Formula & Symmetry & Case & Method & Calculated VBM–CBM gap [eV] & experiment \\
\hline
orthorhombic LaAg$_2$ & Imma & (010) in-plane biaxial strain of +3% & DFT (PBEsol) & 0.00 & - \\
rhombohedral Mg$_2$Cd$_2$HgTe$_5$ & R3m & - & DFT (PBEsol) & 0.48 & - \\
rhombohedral InBN$_2$ & R3m & under 5 GPa & HSE06@PBE & 1.95 & - \\
SnMgO2 & - & sheet, +3% uniaxial strain along a shortest lattice vector, other dimensions held & HSEsol & 3.29 & - \\
Ti3WSi4 & Pmmm & - & DFT (PBEsol) & 0.00 & - \\
Na2SeO & P-6m2 & at 10 GPa & HSE06@PBE & 1.17 & - \\
cubic Cu$_2$O & Pn$\bar{3}$m & - & HSEsol & 2.04 & band gap 2.17 eV \\
HfSiO4 & P-6m2 & -1% biaxial strain in the (10-10) plane & HSEsol & 6.38 & unstrained HfSiO4 (amorphous): band gap 6.0 eV \\
monoclinic ZrCl$_4$ & P2/c & (010) plane strained biaxially by +1.5%, remaining dimensions unchanged & HSE06@PBE & 5.22 & - \\
orthorhombic TiVO$_4$ & Cmmm & - & SCAN & 0.00 & - \\
InGaAl2As2Sb2 & C2 & - & HSE06@PBE & 0.70 & - \\
orthorhombic Mo$_3$SnS$_8$ & Imm2 & - & rev-vdW-DF2 & 0.00 & - \\
trigonal S & P3$_2$21 & +1.5% axial strain in the [1$\bar{1}$00] direction & GW (G0W0 from PBE) & 2.92 & unstrained S (Fddd): band gap 2.65 eV (298 K) \\
Rb2MgZnF6 & P4/mmm & +1.5% biaxial strain in the (001) plane, other dimensions held & PBE+D4 & 4.56 & - \\
MoSSe & P-6m2 & - & DFT-LDA & 0.65 & MoSSe (P3m1): band gap 1.96 eV (film, 1 layer, 13 K, scanning tunnelling spectroscopy) \\
monoclinic WO3 & P21/c & - & HSE06@PBE & 2.79 & band gap 2.7 eV \\